Computed values

When a neutral Al vacancy (site 3 of 4) in kyanite (Al2SiO5) (P-1) (32-atom cell) is calculated with HSE06 hybrid DFT, the theoretical maximum bandgap in the neighbourhood of the Fermi energy is 5.101 eV, the theoretical HOMO-LUMO gap is 0.000 eV, the total magnetization of the cell is 3 μB and the maximum local spin moment is 0.470 μB. Experiment gives undoped Al2SiO5 (kyanite, P-1) a band gap of 9.4 eV (300 K, normal-incidence specular reflectance). When ordered Mg0.2Zn0.8O (R3m) is calculated with HSE06 hybrid DFT, the theoretical maximum bandgap in the neighbourhood of the Fermi energy is 2.607 eV and the theoretical HOMO-LUMO gap is 2.607 eV. Measurements on Mg0.2Zn0.8O (wurtzite, P63mc) find a band gap of 3.58 eV (film, 300 K, UV-Vis transmittance and reflectance). When the point defect Sb_Te in K2Te (potassium telluride) (Immm) (1-in-8 doping, with +1% equibiaxial strain parallel to (110)) is calculated with HSE06@PBE, the theoretical maximum bandgap in the neighbourhood of the Fermi energy is 0.941 eV, the theoretical HOMO-LUMO gap is 0.847 eV, the total magnetization of the cell is 1 μB and the maximum local spin moment is 0.251 μB. We ran DFT (PBE) on the point defect Bi_Se in ordered MgS0.25Se0.25Te0.5 (Pm) (1 in every 4 substituted) and found that its theoretical maximum bandgap in the neighbourhood of the Fermi energy is 0.787 eV and its theoretical HOMO-LUMO gap is 0.000 eV. We ran HSE06 hybrid DFT on the point defect Se_S^0 (site 2 of 3) in ordered W0.5Mo0.5S1.5Se0.5 (P3m1) (supercell of 24 atoms) and found that its theoretical maximum bandgap in the neighbourhood of the Fermi energy is 1.232 eV and its theoretical HOMO-LUMO gap is 1.232 eV. When the point defect Nb_Ta^0 (5-fold site) in TaNbO5 (Pmm2) (supercell of 28 atoms) is calculated with HSE06@PBE, the theoretical maximum bandgap in the neighbourhood of the Fermi energy is 3.487 eV and the theoretical HOMO-LUMO gap is 3.487 eV. We ran PBE+D3(BJ) on Se substituting for Cl in α-BeCl2 (Ibam) (5% Se) and found that its theoretical maximum bandgap in the neighbourhood of the Fermi energy is 4.497 eV and its theoretical HOMO-LUMO gap is 1.047 eV. We ran DFT (PBEsol) on the point defect Sb_Te in a sheet of ordered GaTe0.5Se0.5 (+0.5% in-plane biaxial strain, 25% Sb doping) and found that its theoretical maximum bandgap in the neighbourhood of the Fermi energy is 0.691 eV and its theoretical HOMO-LUMO gap is 0.000 eV. We ran r2SCAN meta-GGA on the point defect Ge_Al in YAlO3 (yttrium orthoaluminate) (R32) (1 in every 8 substituted) and found that its theoretical maximum bandgap in the neighbourhood of the Fermi energy is 2.058 eV and its theoretical HOMO-LUMO gap is 0.744 eV. We ran DFT (PBE) on the point defect V_Cl^0 in ordered AgBr0.75Cl0.25 (Pm-3m) (supercell of 32 atoms) and found that its theoretical maximum bandgap in the neighbourhood of the Fermi energy is 0.553 eV and its theoretical HOMO-LUMO gap is 0.000 eV. We ran DFT (PBE) on the point defect Sb_Cd (4-fold site) in Cd2AsBr (P3m1) (1 in every 18 substituted) (remark: doubtful: the moment doesn't fit the electron count, so bands are partly filled on this k-mesh) and found that its theoretical maximum bandgap in the neighbourhood of the Fermi energy is 0.322 eV and its theoretical HOMO-LUMO gap is 0.000 eV. When a two-dimensional crystal of WSSe is calculated with HSE06@PBE, the theoretical maximum bandgap in the neighbourhood of the Fermi energy is 2.277 eV and the theoretical HOMO-LUMO gap is 2.277 eV.